{"formula": "Ta2Nb2AsP3", "sg": "Pmm2, No. 25", "case": "+2.4% axial strain in the [100] direction", "xc": "r2SCAN meta-GGA", "longest center-to-vertex distance in the Ta coordination polyhedron [Å]": 2.607, "avg. transverse strain εT [%]": -0.724}
{"formula": "Cr2MnP3", "sg": "P-3m1, No. 164", "xc": "SevenNet-0 (machine-learned potential)", "remark": "doubtful: it relaxed to a cell whose proportions differ from the given one's by over 8%", "volume [Å3/atom]": 12.1}
{"formula": "WMoSe4", "sg": "P-6m2, No. 187", "lab value": "WMoSe4 (alloy, P63/mmc): smallest direct gap = 1.56 eV (optical absorption at room temperature)", "xc": "GW (G0W0 from PBE)", "remark": "doubtful", "calculated min. direct gap [eV]": 1.702}
{"formula": "MnFePdNi", "sg": "P4mm", "xc": "r2SCAN meta-GGA", "density of states within about 0.2 eV of the Fermi energy [states/eV per atom]": 0.610, "mean Fermi speed [10⁵ m/s]": 3.959, "near-EF spin polarization [%]": -57.99, "maximum atom-resolved spin moment [μ_B]": 3.898}
{"formula": "Cu2Ag4GaSi", "sg": "R-3m, No. 166", "xc": "TPSS", "calculated band-gap energy [eV]": 0.00}
{"formula": "CuGaCl2Br2", "sg": "Cm, No. 8", "xc": "PET-MAD-S 1.6+D3(BJ) (machine-learned potential)", "volume [Å3/atom]": 22.6}
{"formula": "NbSiC2", "sg": "P6_3mc, No. 186", "xc": "DFT (PBE)", "density of states within about 0.2 eV of the Fermi energy [states/eV per atom]": 0.415}
{"formula": "Mg3ZnO4", "sg": "Imm2, No. 44", "case": "+2% axial strain in the [100] direction", "xc": "RPBE", "directionally averaged hole effective mass (harmonic mean) [m_0]": 1.988}
{"formula": "Sb4STe5", "sg": "Pm, No. 6", "case": "+1.5% axial strain in the [001] direction", "xc": "PET-OMat-S+D3(BJ) (machine-learned potential)", "volume [Å3/atom]": 30.7}
{"formula": "HfTaSi2", "sg": "Pmmm, No. 47", "xc": "DFT-LDA", "E_f [eV atom⁻¹]": -0.40}
{"formula": "HfTi6C2N5", "sg": "R3m, No. 160", "case": "(0001) in-plane biaxial strain of -3.6%", "xc": "DFT (PBEsol)", "perpendicular strain ε⊥ along the (0001) normal [%]": 2.505}
{"formula": "InAlN2", "sg": "P3m1, No. 156", "lab value": "Al0.5In0.5N (alloy, wurtzite, P63mc): optical gap = 2.56 eV (film, sputtered on sapphire, degenerate n-type 10^20-10^21 cm-3, Burstein-Moss shifted)", "xc": "PBE0", "calculated min. direct gap [eV]": 2.806}